In experiments on unstrained La2Si2O7 (phase not stated), the refractive index is 1.762 (at 589 nm, greatest principal value). We ran DFT (r2SCAN) on H-type La2Si2O7 in P-1 (+0.75% uniaxial strain along [010]) and found that its minimum optical phonon frequency ω_min at the Γ point (imaginary modes negative) is 48.71 cm-1, its relative permittivity εr (electronic contribution, averaged over directions) is 3.446 and its isotropically averaged refractive index n(λ → ∞) is 1.856.
We ran AM05 on InGa2 in I4/mmm (remark: doubtful: the k-mesh, or the interpolation on it, may be too coarse) and found that its DOS within ~0.2 eV of EF is 0.378 states/eV per atom and its Fermi velocity averaged over the Fermi surface is 11.65 10⁵ m/s.
When Ag2ZnSiTe4 in I-4 is calculated with DFT (r2SCAN), the elastic stiffness coefficient c13 is 40.72 GPa, the elastic stiffness coefficient c33 is 58.92 GPa, the elastic stiffness coefficient c44 is 24.78 GPa, the Poisson's ratio (Voigt–Reuss–Hill average) is 0.333, the isotropic aggregate VP is 3.531 km/s and the isotropic aggregate VS is 1.768 km/s.
We ran PET-OMat-S (machine-learned potential) on CuRuSr₂Zn₆ in C2/m, #12 ((001) biaxial strain, ε = +3%) and found that its volume is 21.8 Å^3/atom.
We ran DFT-PBEsol on Zr4NbN4 in I4/m and found that its DOS within ~0.2 eV of EF is 0.348 states/eV per atom, its isotropic shear modulus μ (Hill approximation) is 140.2 GPa, its Young's modulus E in the Hill approximation is 352.1 GPa, its elastic stiffness coefficient c11 is 462.6 GPa, its elastic stiffness coefficient c12 is 168.9 GPa and its elastic stiffness coefficient c13 is 103.8 GPa.
We ran hybrid DFT (HSE06) on Nb8Ni3Pd in C2/m and found that its heat of formation is -0.12 eV/atom.
We ran DFT-PBEsol on SeSnTe₅Zn₅ in Cm, #8 and found that its average electron effective mass is 0.25 m0.
We ran PET-OMAD-S (machine-learned potential) on AlMgSbTe₄ in I4̄, #82 and found that its heat of formation is -0.29 eV/atom.
We ran PET-OMat-S (machine-learned potential) on Ge₃La₂Pt₂Si in Amm2, #38 (uniaxial [001] strain of -1.5%) and found that its strain energy Es is 1.354 meV/atom and its applied uniaxial stress (σ > 0 for tension) is -1.367 GPa.
We ran hybrid DFT (HSE06) on Ag₂MnS₄Sn in I4̄, #82 and found that its directional harmonic mean hole mass ⟨1/mh*⟩⁻¹ is 0.743 m0 and its maximum local spin moment is 4.466 μB.
When OSc₆ in P3̄1m, #162 ((0001) biaxial strain, ε = -3.6%) is calculated with SevenNet-l3i5 (machine-learned potential), the strain energy Es is 29.11 meV/atom and the half-trace of the in-plane stress tensor (compression negative) is -5.918 GPa.
We ran PET-OMat-S (machine-learned potential) on BiGaTe in Pnma, #62 (remark: doubtful: it relaxed to a cell whose proportions differ from the given one's by over 8%) and found that its minimum optical phonon frequency ω_min at the Γ point (imaginary modes negative) is 23.37 cm-1.
We ran ωB97X on C₂₆H₂₈N₄O₂ in P2₁/c, #14 (under an applied pressure of 1 GPa) and found that its calculated min. direct gap is 7.010 eV.
When RhC4N2H4Br2 in Cmmm is calculated with rVV10, the volume is 12.8 Å^3/atom.
We ran AM05 on Al₄C₅Ta in I4/m, #87 and found that its DOS within ~0.2 eV of EF is 0.485 states/eV per atom.
When C₂HfTi₂ in P3m1, #156 is calculated with DFT-PBEsol, the volume is 13.1 Å^3/atom.
We ran DFT-PBEsol on AlIn₂N₃ in Cmc2₁, #36 and found that its calculated band gap is 0.95 eV.
When BaCo₄O₈Sr in P3̄1m, #162 is calculated with DFT (r2SCAN) (remark: not the ground state), the net spin moment is 1.14 Bohr magnetons per atom.
When CdMoN₂ in P6₃mc, #186 is calculated with PBEsol+DMFT, the maximum dynamically screened moment of a d shell in the paramagnetic state is 0.053 μB, the largest instantaneous d-shell magnetic moment is 1.667 μB and the quasi-particle mass in units of the bare band mass is 1.043.
When B2 AlPd in Pm3̄m, #221 (+1% axial strain along [111] at fixed cross-section) is calculated with EAM (force field), the strain energy Es is 0.689 meV/atom and the applied uniaxial stress (σ > 0 for tension) is 1.371 GPa.
We ran TM on LiTiPtGa in F-43m and found that its median photon energy of the optical transitions is 2.544 eV.
We ran PET-OMat-S (machine-learned potential) on Fe₇Ni in Cmmm, #65 (+3.6% equibiaxial strain in (001), other strain components zero) and found that its strain energy Es is 30.24 meV/atom and its half-trace of the in-plane stress tensor (compression negative) is 11.39 GPa.
We ran DFT (r2SCAN) on Nb₅V₂ in I4/mmm, #139 (-3.6% equibiaxial strain in (001), other strain components zero) (remark: doubtful: the average over energy may be far from the value at the Fermi level itself, and can even change the other way) and found that its DOS within ~0.2 eV of EF is 1.343 states/eV per atom.
We ran hybrid DFT (HSE06) on Al₆InP₇ in R3m, #160 (uniaxial [112̄0] strain of -2%) and found that its average transverse strain is 0.499 %.
When Ni₃PSr₄ in Pmm2, #25 is calculated with PBEsol+DMFT, the maximum dynamically screened moment of a d shell in the paramagnetic state is 0.109 μB, the largest instantaneous d-shell magnetic moment is 0.914 μB and the quasi-particle mass in units of the bare band mass is 1.298.
We ran MVS on Mo3Re5 in P4/mmm (on the lattice of Mo3Cr5) and found that its DOS within ~0.2 eV of EF is 0.722 states/eV per atom.
When Bi₂HfSb in Cmc2₁, #36 is calculated with DFT-PBEsol, the heat of formation is -0.19 eV/atom.
When Co₂Y₃Zn₄ in P6̄, #174 is calculated with PET-OMat-S (machine-learned potential), the heat of formation is -0.31 eV/atom.
In experiments on ClISn (Pnma), a = 8.42, b = 4.43, c = 10.04 Å (X-ray diffraction, on the paper's own axes). We ran r2SCAN+rVV10 on ClISn in Pnma, #62 and found that its unit cell dimension a is 8.525 Å, its b is 4.387 Å, its c-axis lattice parameter is 10.14 Å, its density ρ is 4.920 g/cm3, its mean distance to the closest neighbouring atom is 2.772 Å and its min. Sn–1NN distance is 2.619 Å.
When C₁₆H₄F₆P₂Se₂ in P1̄, #2 is calculated with HSE06+D3(BJ), the bulk modulus B is 12 GPa.
We ran TM on Fe2InSi in P4/mmm (spins ferromagnetic) and found that its net spin moment is 0.37 Bohr magnetons per atom.
Experimentally, InS2Tl (P63/mmc) has a volume of 23.63 Å³/atom (diffraction). We ran PET-OMAD-S (machine-learned potential) on TlSe-type InS₂Tl and found that its volume is 24.8 Å^3/atom.